formula, symmetry, system, measured, method, remark, formation energy [eV/atom]
orthorhombic CoMoRhW, #47, "(1,1) superlattice", -, WC, doubtful: it includes the strain energy of another functional's geometry, -0.1
tetragonal FeGaMnNi₄Si, #123, "(3,3) superlattice", -, GGA-PBEsol, -, -0.3
CdCN2, R-3m, -, -, GGA-PBEsol, -, 0.1
NaAgCdS2, P3m1, -, -, r²SCAN-L, -, -0.7
3R-MoS₂, #160, -, MoS2 (P63/mmc): formation enthalpy = -276 kJ/mol, BEEF-vdW, -, -0.9
FeNi4, I4/m, -, -, GGA-PBEsol, -, 0.0
tetragonal Cu₂In₂PdPtZr₂, #115, "(1,1) superlattice", -, r²SCAN, -, -0.6
hexagonal Cu₃Ir, #194, -, -, r²SCAN, -, 0.1
trigonal C₂CrMoNbTa, #156, "(2,2) superlattice", -, r²SCAN, -, -0.3
orthorhombic B₃Nb₂, #63, -, -, SevenNet-l3i5 (machine-learned potential), -, -0.7
tetragonal Ba₆GeO₂Sn, #123, "(1,1) superlattice", -, r²SCAN, -, -1.6
BaSrCd2Sb4, P4mm, 1 + 1 superlattice, -, HSE, -, -0.7
tetragonal AuBaMg₂Zn, #107, -, -, HSE, -, -0.4
orthorhombic AlSnTa₃Zr, #38, "(2,2) superlattice", -, r²SCAN, -, -0.1
trigonal PtSe₃TaTe, #156, -, -, WC, doubtful: it includes the strain energy of another functional's geometry, -0.5
tetragonal AgAuIn₆La₂, #99, "(1,1) superlattice", -, GGA-PBEsol, -, -0.5
tetragonal CoSn₂, #140, -, -, SevenNet-0 (machine-learned potential), -, -0.1
monoclinic Cu₄GeS₆Ti, #8, -, -, r²SCAN, -, -0.7
TaVCo2Ni2Si6, Pm, 2 + 2 superlattice, -, mBEEF, doubtful: it includes the strain energy of another functional's geometry, -0.4
Co2FeGa, Fm-3m, -, "formation enthalpy = -103.2 kJ/mol, or -0.2674 eV/atom (powder, 298 K, high-temperature direct synthesis calorimetry)", r²SCAN, -, -0.3
monoclinic Pt₂S₂Se₆SnZr, #6, "(2,2) superlattice", -, r²SCAN+rVV10, doubtful: it includes the strain energy of another functional's geometry, -0.7
orthorhombic Br₂ClCsSn, #38, -, -, PBEsol+D3(BJ), doubtful: it includes the strain energy of another functional's geometry, -1.5
rhombohedral CoNi₂Pd, #166, -, -, GGA-PBEsol, -, 0.1
rhombohedral AsMnTe₂, #166, "(1,1) superlattice", -, HSE, doubtful: it includes the strain energy of another functional's geometry, 0.0